Computed values

[r²SCAN] orthorhombic SrPtH4 in #71: ΔEf = -0.62 eV/atom
[PBEsol] InGa6P2N2Sb3 in Cm: ΔEf = -0.07 eV/atom
[MS0] orthorhombic Ca2MgAsSb in #36 (remark: doubtful: it includes the strain energy of another functional's geometry): ΔEf = -1.02 eV/atom
[LDA] CoNiSi2 in P21 (remark: doubtful: it includes the strain energy of another functional's geometry): ΔEf = -0.65 eV/atom
[MACE-MPA-0 (machine-learned potential)] Co3PtNi2Cu2Al8 in I4mm: ΔEf = -0.56 eV/atom
[LDA] WCr in P4/nmm (remark: doubtful: it includes the strain energy of another functional's geometry): ΔEf = 0.12 eV/atom
[r2SCAN+SOC] orthorhombic Pd8InGa2 in #71 (remark: doubtful: it includes the strain energy of another functional's geometry): ΔEf = -0.51 eV/atom
[mBEEF] rhombohedral Zr2NiIr3 in #166: ΔEf = -0.77 eV/atom
[vdW-DF3-opt2] barite-type KBF4 (remark: doubtful: it includes the strain energy of another functional's geometry): ΔEf = -3.10 eV/atom; vs experimental value: formation enthalpy = -1882 kJ/mol (298.15 K, National Bureau of Standards critical evaluation of thermochemical measurements)
[r²SCAN] orthorhombic Co2Ni3Cu2Al7 in #38 (remark: doubtful: it includes the strain energy of another functional's geometry): ΔEf = -0.53 eV/atom
[revTPSS] orthorhombic MgAuO2 in #65 (remark: doubtful: it includes the strain energy of another functional's geometry): ΔEf = -1.34 eV/atom
[PBEsol] orthorhombic ScAgHfS4 in #74: ΔEf = -1.43 eV/atom
[SevenNet-l3i5 (machine-learned potential)] monoclinic AgSbO2 in #11: ΔEf = -0.81 eV/atom
[PBEsol] V3Mo4 in I4/mmm: ΔEf = -0.13 eV/atom
[r²SCAN] Ta2WMo2S10 in Cm, sheet, 1 layer (remark: doubtful: it includes the strain energy of another functional's geometry): ΔEf = -1.05 eV/atom
[r²SCAN] HfMoSi in P-62m: ΔEf = -0.66 eV/atom
[SevenNet-0 (machine-learned potential)] monoclinic BaCa2La3Ge3Sn3 in #5: ΔEf = -0.73 eV/atom
[SevenNet-0 (machine-learned potential)] HfZr3N4 in C2/m: ΔEf = -1.73 eV/atom
[PET-MAD-S 1.6 (machine-learned potential)] orthorhombic KZrF5 in #71: ΔEf = -3.79 eV/atom
[r²SCAN] orthorhombic CSiGe2 in #31: ΔEf = 0.32 eV/atom
[SevenNet-0 (machine-learned potential)] trigonal RbLiSnCl6 in #149: ΔEf = -1.50 eV/atom
[PBEsol] orthorhombic Ta2NbWRu2 in #65: ΔEf = -0.26 eV/atom
[r²SCAN] tetragonal Sr4Cu4Sc3AlN4 in #107: ΔEf = -0.57 eV/atom
[PBEsol] tetragonal ordered MgSe0.8Te0.2 in #119: ΔEf = -1.13 eV/atom
[r2SCAN+D3(BJ)] monoclinic KOsOBr4 in #12: ΔEf = -1.09 eV/atom
[r²SCAN] ScNiC2 in P4/nmm: ΔEf = -0.44 eV/atom
[SCAN] SnHg3S4 in I-42m (remark: doubtful: it includes the strain energy of another functional's geometry): ΔEf = -0.14 eV/atom
[BEEF-vdW] hexagonal ScPd2Ga in #194 (remark: doubtful: it includes the strain energy of another functional's geometry): ΔEf = -0.77 eV/atom
[LDA] Pd2Hf3Si4 in C2/m (remark: doubtful: it includes the strain energy of another functional's geometry): ΔEf = -0.81 eV/atom
[MACE-MPA-0 (machine-learned potential)] corundum-type Mg4Ta2O9: ΔEf = -2.99 eV/atom
[MACE-MPA-0 (machine-learned potential)] tetragonal Au2CuAg5 in #139: ΔEf = 0.00 eV/atom
[optB86b-vdW] monoclinic NbWGe4 in #12 (remark: doubtful: it includes the strain energy of another functional's geometry): ΔEf = -0.14 eV/atom